Computed values

formula  symmetry  functional  volume [Å³ per atom]  observed
γ-CsPbI3  Pnma  r2SCAN  46.6  volume 44.39 Å³/atom (293 K, diffraction)
α-quartz SiO2  -  PBEsol  12.8  volume 12.55 Å³/atom (diffraction)